DFT results

ordered PbZr0.5Ti0.5O3 (R3m, rhombohedral) by rSCAN -> calculated E_g 2.98 eV
CdSnO2 (Pm) by rev-vdW-DF2 (remark: doubtful) -> harmonic average of the effective mass of holes over crystal directions 1.163 m_e
cubic perovskite barium zirconate, under an applied pressure of 4 GPa by r²SCAN (remark: without LO-TO splitting) -> highest phonon wavenumber at q = 0 (without LO–TO splitting) 526 cm^-1; vs expt.: BaZrO3 (cubic perovskite, Pm-3m) at ambient pressure: highest zone-centre phonon = 516 cm⁻¹ (single crystal, infrared reflectivity with Kramers-Kronig analysis)
GaAl2N2P (P21, monoclinic) by PET-OMat-S (machine-learned potential) -> modulus of rigidity (Hill average) 84.10 GPa, Hill Young's modulus E_H 209.0 GPa